Simulation summary

Calculations on ThGeO4 in I41/amd with r2SCAN yield a volume of 14 Å^3/atom. As measured, it has a volume of 14.24 Å³/atom (diffraction).
With r2SCAN+rVV10, we obtain for UNaO₃F in R3m a net magnetization of 0.0 Bohr magnetons per atom.
Calculations on BN in P-6m2 with optB86b-vdW yield a crystal density of 2.14 g/cm^3. In the lab, BN (cubic, F-43m) shows a density of 3.5 g/cm³ (approximate).
Calculations on SbS3F5 in C2 with the Bethe-Salpeter equation (on r2SCAN's bands) yield a Bethe-Salpeter binding energy Eb of the first singlet exciton of 0.699 eV, an energy of the first bright exciton relative to the lowest singlet exciton of 0.000 meV, a total oscillator strength f_tot of the first bright exciton of 0.12 per nm³ and a singlet–triplet energy gap ΔEST of 2.9 meV.
With r2SCAN+D4, from the optical spectrum, we obtain for YGeTe₄ in P4/nmm a free-carrier plasma energy of 4.80 eV.
With r2SCAN+rVV10, we obtain for TlKGe in P4₂/mmc a formation energy per atom of 0.1 eV/atom.
With r2SCAN, we obtain for SrPdCd2 in Cmcm a volume of 24 Å^3/atom.
With r2SCAN, we obtain for AgTlSb₂Te₄ in C2/m a net magnetization of 0.0 Bohr magnetons per atom.
With r2SCAN+rVV10, we obtain for AcTlTe₂ in R-3m a static relative permittivity of 18.
Calculations on ZnAgCsTe₂ in Cmme with r2SCAN+rVV10 yield a crystal density of 5.50 g/cm^3, a ΔE vs. competing phases of 48 meV atom⁻¹ and a cohesion energy of 2.79 eV/atom.
Calculations on PtGeTe in P2₁3 with r2SCAN+D4 yield a conduction-band effective mass of 0.97 m_e.
With r2SCAN, we obtain for CsLiO in Pnma a volume of 19 Å^3/atom.
Calculations on SrGeCl4 in Pmn21 with r2SCAN+rVV10 yield a formation energy per atom of -1.9 eV/atom.
With HSE06, we obtain for PtPdBa₂H₆ in I4/mmm a net magnetization of 0.0 Bohr magnetons per atom.
Calculations on RbGe₃As₃ in Pnma with r2SCAN+rVV10 yield a crystal density of 4.80 g/cm^3, a ΔE vs. competing phases of -10 meV atom⁻¹ and a cohesion energy of 3.43 eV/atom.
With r2SCAN+rVV10, for the best-conducting or the mean polarisation, we obtain for HfSiTe in P4/nmm (remark: above a zero of ε1 at 1.34 eV that is too damped to count) an energy ħω_pl of the lowest plasma resonance (highest-conductivity or mean polarisation) of 18.52 eV.
With r2SCAN, we obtain for YC₄ in Cmcm a volume of 11 Å^3/atom.
Calculations on CsRbCoH5 in Ama2 with r2SCAN yield a theoretical Eg^dir of 1.58 eV.
Calculations on CdSb₈As in Cm (spin-unpolarized) with r2SCAN+rVV10 yield a crystal density of 6.75 g/cm^3, a cohesion energy of 2.64 eV/atom and a DOS at EF of 0.288 per eV per atom.
Calculations on Zn₄Pr₂BaS₈ in P2/m with r2SCAN yield a K0 of 52 GPa.
With r2SCAN, we obtain for ScTaS4 in P2 (remark: without LO-TO splitting) a maximum zone-center phonon frequency (no LO-TO splitting) of 376 cm⁻¹.
Calculations on Na₄Si₃B₃O₁₂Cl in P-43n with r2SCAN+rVV10 (remark: without LO-TO splitting) yield a maximum zone-center phonon frequency (no LO-TO splitting) of 1173 cm⁻¹.
With r2SCAN+rVV10, we obtain for Lu2CdTe4 in Fd-3m a net magnetization of 0.0 Bohr magnetons per atom.
Calculations on ZrICl in P2/m with r2SCAN+rVV10, from the optical spectrum yield a free-carrier plasma energy of 2.71 eV.